Computed values

rhombohedral CSi₇ [R3m, #160]
functional: r2SCAN
mean atomic volume: 17.7 Å^3/atom

monoclinic ordered Cd₀.₂Mg₀.₆Zn₀.₂S₀.₄Te₀.₆ [Cm, #8]
functional: MACE-MPA-0 (machine-learned potential)
mean atomic volume: 29.3 Å^3/atom

tetragonal Ti₂ZnSn [I4/mmm, #139]
functional: MACE-MPA-0 (machine-learned potential)
mean atomic volume: 17.2 Å^3/atom

tetragonal TaNi₆Sn [P4/mmm, #123]
functional: HSE06
mean atomic volume: 12.2 Å^3/atom

monoclinic Cs₂HSeI [P2₁/m, #11]
functional: r2SCAN
mean atomic volume: 44.1 Å^3/atom

tetragonal MgScGa₂ [P4/mmm, #123]
functional: MACE-MPA-0 (machine-learned potential)
mean atomic volume: 18.5 Å^3/atom

cubic ordered MgTe₀.₇₅Se₀.₂₅ [P4̄3m, #215]
functional: PBEsol
mean atomic volume: 31.4 Å^3/atom

rhombohedral PbMgSeTe [R3m, #160]
functional: LDA
mean atomic volume: 26.0 Å^3/atom

rhombohedral ordered Sc₀.₄In₀.₄Al₀.₂N [R3̄m, #166], pressure: 4.5 GPa
functional: PET-OMat-S+D3(BJ) (machine-learned potential)
mean atomic volume: 11.0 Å^3/atom

tetragonal ordered CsNa₀.₅Li₀.₅Te [P4̄m2, #115]
functional: PBEsol
mean atomic volume: 36.8 Å^3/atom

orthorhombic Li₂SiS₃ [Cmc2₁, #36], pressure: 4 GPa
functional: r²SCAN+D3(BJ)
mean atomic volume: 17.6 Å^3/atom

rhombohedral RbBaSrO₆I [R3, #146]
functional: MACE-MPA-0 (machine-learned potential)
mean atomic volume: 19.1 Å^3/atom

cubic MgAuCuGa [F4̄3m, #216]
functional: rVV10+SOC
mean atomic volume: 16.3 Å^3/atom

cubic In₄Ni₄BiSb₃ [P4̄3m, #215]
functional: HSE06
mean atomic volume: 20.3 Å^3/atom

orthorhombic In₂Se [Cmcm, #63]
functional: r²SCAN+SOC
mean atomic volume: 26.7 Å^3/atom

PbHgSSe [P3m1]
functional: PBEsol
mean atomic volume: 27.6 Å^3/atom

trigonal Na₂H₆PtO₆ [P3̄, #147]
functional: HSE06+D3
mean atomic volume: 8.8 Å^3/atom
experimental value: volume = 9.33 Å³/atom (diffraction)

hexagonal ZrGaSi [P6̄m2, #187]
functional: HISS
mean atomic volume: 16.9 Å^3/atom

tetragonal VNi₂ [I4/mmm, #139]
functional: HSE06
mean atomic volume: 11.2 Å^3/atom
experimental value: VNi2 (Immm): volume = 11.57 Å³/atom (diffraction)

tetragonal PdAuAgIn [I4̄m2, #119]
functional: HSE06
mean atomic volume: 17.5 Å^3/atom

tetragonal BaMg [P4/mmm, #123]
functional: MACE-MPA-0 (machine-learned potential)
mean atomic volume: 40.6 Å^3/atom

GaAlP2 [P3m1], +1% uniaxial strain along [11-20]
functional: r2SCAN
mean atomic volume: 20.5 Å^3/atom

monoclinic ordered MgScMo₀.₅W₀.₅O₄ [C2/m, #12], pressure: 10 GPa
functional: r2SCAN
remark: not the ground state
mean atomic volume: 11.0 Å^3/atom

AgPt7Ge2 [Cm]
functional: r2SCAN
mean atomic volume: 16.3 Å^3/atom

rhombohedral ordered Hg₀.₇₅Zn₀.₂₅Se₀.₅Te₀.₅ [R3m, #160]
functional: Stillinger-Weber (force field)
mean atomic volume: 29.2 Å^3/atom

hcp Mg
functional: WC
mean atomic volume: 22.6 Å^3/atom
experimental value: volume = 23.24 Å³/atom (diffraction)

3R-AgAlO₂, pressure: 12 GPa
functional: vdW-DF
mean atomic volume: 11.0 Å^3/atom
experimental value: AgAlO2 (P63/mmc) at ambient pressure: volume = 11.09 Å³/atom (diffraction)

cubic ReMo₂Mn [F4̄3m, #216]
functional: MACE-MPA-0 (machine-learned potential)
remark: not the ground state
mean atomic volume: 14.7 Å^3/atom

RbAgBr2 [P4/nmm]
functional: PBEsol+D3(BJ)
mean atomic volume: 30.7 Å^3/atom

tetragonal Cu₄MnSe₄ [I4̄2m, #121], pressure: 4 GPa
functional: N12
mean atomic volume: 17.8 Å^3/atom

tetragonal Mo₂RuNi [I4/mmm, #139]
functional: revTPSS
mean atomic volume: 13.7 Å^3/atom

hexagonal Cu₂Te [P6₃/mmc, #194]
functional: SG4
mean atomic volume: 18.6 Å^3/atom